At the optB86b-vdW level, Ni2ZrSn (Fm-3m) shows a volume of 15.4 A^3/atom. Experiment gives it a volume of 15.45 Å³/atom (diffraction).
At the r2SCAN0 level, tellurantimony (Sb2Te3) (remark: without LO-TO splitting) shows a maximum zone-center phonon frequency (no LO-TO splitting) of 182 cm-1. When it is measured, the highest zone-centre phonon is 165 cm⁻¹ (rhombohedral, Raman spectroscopy).
At the vdW-DF2 level, filled skutterudite Fe4CeP12 (No. 204) shows a volume of 15.4 A^3/atom.
At the PBE+U level, CrOCl (No. 59) shows an E_form of -1.93 eV atom⁻¹. Experimentally, it has a formation enthalpy of -139 kcal/mol.
According to r2SCAN0, KNb3O8 (Cmcm) (remark: the highest polar mode's) has a transverse optical phonon frequency at the Γ point of 1042 cm-1.
At the vdW-DF3-opt2 level, ZnBaOS (No. 63) shows a lattice parameter a of 3.932 Å, a b of 12.859 Å and a c-axis length of 6.083 Å. Experimentally, it has a = 3.962, b = 12.854, c = 6.117 Å (240 K, diffraction, on the paper's own axes).
According to rVV10, zinc-blende InAs (F-43m) has a volume of 30.0 A^3/atom. Measurements on InAs (F-43m) find a volume of 27.79 Å³/atom (diffraction).
At the RPBE level, rock-salt YbSe (No. 225) shows an E_form of -1.83 eV atom⁻¹. In the lab, YbSe (Fm-3m) shows a formation enthalpy of -443.9 kJ/mol (298 K).
At the r2SCANh level, CrS (No. 15) (remark: in its own antiferromagnetic order) shows a magnetic moment per atom of 0.00 μB per atom.
At the optB86b-vdW level, zinc-blende HgSe (No. 216) shows a bulk elastic modulus of 47 GPa. Experiment gives it a bulk modulus of 51.7 GPa (zincblende).
According to r2SCANh, β-FeSO4 has a theoretical minimum direct band gap of 2.83 eV.
According to HSE06, K2Si2O5 (No. 9) has a theoretical minimum direct band gap of 6.10 eV.
At the LDA level, CsSbSe2 (No. 14) shows an E_form of -0.71 eV atom⁻¹.
According to AM05, cubic spinel In2CdO4 has a lattice parameter a of 9.200 Å. Experimentally, it has a = 9.166 Å (diffraction).
At the CAM-B3LYP level, NbCuK2S4 (No. 70) (lattice parameters and atomic positions from r2SCAN+rVV10) shows a theoretical bandgap of 5.81 eV.
At the RPBE level, NbYSr2O6 (No. 14) shows a static ε_r of 45.7. Experimentally, it has a static permittivity of 32 (ceramic, microwave frequency).
At the r2SCAN level, RbClO3 (No. 160) shows a lattice parameter a of 6.077 Å and a c-axis length of 8.113 Å. In the lab, it shows a = 6.089, c = 8.174 Å (298 K, X-ray powder diffraction).
According to MS2, rock-salt LiCl (Fm-3m) has a bulk elastic modulus of 37 GPa. In experiments on it, the bulk modulus is 31.9 GPa (piston volume).
At the LAK level, KCN (Pmmn) shows an E_form of -0.41 eV atom⁻¹. In the lab, KCN (cubic, Fm-3m) shows a formation enthalpy of -114 kJ/mol.
At the PBE+D3 level, pyrochlore Ta2Sn2O7 shows an E_form of -2.24 eV atom⁻¹.
At the HSE06+D3 level, FeOCl (No. 59) shows an E_form of -1.51 eV atom⁻¹. When it is measured, the formation enthalpy is -1.42 eV/atom (powder, 298.15 K, HCl solution calorimetry).
At the PBEsol level, Pt2Er (No. 227) shows a lattice parameter a of 7.554 Å. As measured, Pt2Er (Fd-3m) has a = 7.575 Å (diffraction).
At the optB88-vdW level, AlOCl (No. 59) shows a lattice parameter a of 3.169 Å, a b of 3.635 Å and a c-axis length of 7.817 Å. Measurements on it find a = 3.61, b = 3.62, c = 7.67 Å (diffraction, on the paper's own axes).
At the r2SCAN-L level, Ni3Ta (No. 11) shows a magnetic moment per atom of 0.00 μB per atom.
According to r2SCAN+rVV10, wadeite-type K2Si4O9 has an E_form of -2.92 eV atom⁻¹. As measured, K2Si4O9 (phase not stated) has a formation enthalpy of -1035 kcal/mol (298 K, crystalline, from the elements).
At the BEEF-vdW level, Sn3HgCs2S8 (No. 19) shows a lattice parameter a of 7.933 Å, a b of 13.234 Å and a c-axis length of 18.447 Å. As measured, Sn3HgCs2S8 (P212121) has a = 7.667, b = 12.341, c = 17.901 Å (293 K, diffraction, on the paper's own axes).
At the HSE06, corrected for spin-orbit coupling level, Nb2CuTl3Se12 (No. 14) (remark: it relaxed far from the starting structure) shows an E_form of -0.51 eV atom⁻¹.
At the HSE06 level, Mg3SrSiN4 (No. 88) (r²SCAN-relaxed geometry) shows a theoretical bandgap of 3.76 eV. Experimentally, it has an optical gap of 3.9 eV (tetragonal, UCr4C4-type).
At the PBE+D3 level, rock-salt EuSe (No. 225) shows a bulk elastic modulus of 49 GPa. In the lab, EuSe (Fm-3m) shows a bulk modulus of 53 GPa (cubic).
According to AM05, CuAu-I-type PtMn has an E_form of -0.41 eV atom⁻¹.
According to LDA, pyrite-type MnS2 has an elastic stiffness coefficient c33 of 403 GPa, an elastic stiffness coefficient c44 of 78.4 GPa and an elastic stiffness coefficient c66 of 78.4 GPa.
According to rev-vdW-DF2, rutile ZnF2 (No. 136) (remark: without LO-TO splitting) has a maximum zone-center phonon frequency (no LO-TO splitting) of 497 cm-1. In experiments on ZnF2 (P42/mnm), the highest zone-centre phonon is 522 cm⁻¹ (rutile, single crystal, B2g, Raman).